Compound & Symmetry & Method & Formation enthalpy [eV per atom] & observed \\
\hline
Ge$_2$SiTe$_3$ & No. 156 & r2SCAN+rVV10 & 0.05 & - \\
Ba(BrO3)2 & C2/c & r2SCAN & -0.75 & formation enthalpy = -752.7 kJ/mol (compiled standard thermochemical table) \\
BaLi$_2$GeS$_4$ & No. 121 & r2SCAN & -1.46 & - \\
MgCdS2 & I-42d & HSE06 & -1.17 & - \\
Zn$_3$CdS$_4$ & No. 215 & r2SCAN & -0.92 & - \\
nickel digermanide (NiGe$_2$) & No. 225 & r2SCAN & -0.12 & - \\
Ag$_4$Mg & No. 87 & r2SCAN & -0.10 & - \\
IrReSi$_2$ & No. 4 & r2SCAN & -0.43 & - \\
Ni$_5$Mn$_2$Ti$_3$Sb$_5$ & No. 44 & r2SCAN & -0.54 & - \\
TaCuSr$_2$O$_6$ & No. 12 & r2SCAN+U & -2.69 & - \\
Sn$_4$Zn$_3$O$_7$ & No. 36 & HSE06 & -1.34 & - \\
NiSmB$_3$C & No. 121 & r2SCAN & -0.46 & - \\
zirconium disilicide (ZrSi$_2$) & No. 137 & r2SCAN & -0.66 & ZrSi2 (orthorhombic, Cmcm): formation enthalpy = -159.4 kJ/mol (298 K) \\
Rh$_2$S & No. 225 & r2SCAN & -0.18 & - \\
Zr3B2N2 & P-6m2 & r2SCAN & -1.52 & - \\
orthorhombic GeS & Pnma & optB86b-vdW & -0.33 & formation enthalpy = -69 kJ/mol (298 K) \\
hafnium titanate (HfTiO$_4$) & No. 13 & r2SCAN & -3.54 & HfTiO4 (orthorhombic alpha-PbO2 type, disordered, Pbcn): formation enthalpy = -2034 kJ/mol, or -3.513 eV/atom (powder, 298 K, oxide-melt solution calorimetry with tabulated oxide enthalpies) \\
BaFeO3 & P63/mmc & r2SCAN & -2.23 & - \\
GaLiSi$_2$As$_4$ & No. 121 & HSE06 & -0.27 & - \\
Ag$_5$Ba & No. 191 & r2SCAN+rVV10 & -0.15 & - \\
Y4Cu2Cd3 & P2/m & r2SCAN & -0.32 & - \\
MgTa4O11 & C2 & r2SCAN & -3.10 & - \\
Zr$_4$YN$_6$ & No. 63 & r2SCAN & -1.92 & - \\
SnPa$_2$Th$_2$N$_4$Te & No. 123 & r2SCAN & -1.79 & - \\
Sc3AlO & Pm-3m & r2SCAN+rVV10 & -1.59 & - \\
bismuth (Bi) & No. 12 & r2SCAN+rVV10 & 0.07 & - \\
SnBrF & No. 62 & r2SCAN & -1.64 & - \\
CrN2H2 & P63/mmc & r2SCAN+rVV10 & -0.43 & - \\
TiCd$_2$PbO$_6$ & No. 146 & r2SCAN & -1.80 & - \\
In$_4$S$_5$ & No. 166 & r2SCAN & -0.66 & - \\
Hf$_3$PbO$_8$ & No. 3 & HSE06 & -2.88 & - \\
Ga$_2$InLi$_2$Si$_2$As & No. 156 & r2SCAN+rVV10 & -0.25 & - \\